According to revTPSS, RhSb3 [Im-3] (-1.2% biaxial strain in the (001) plane) has a volume of 24 Å³/atom. Measurements on unstrained RhSb3 (Im-3) find a volume of 24.59 Å³/atom (diffraction).
According to MACE-MPA-0 (machine-learned potential), Cu₅AgSn₂ [#25] has a volume of 15 Å³/atom.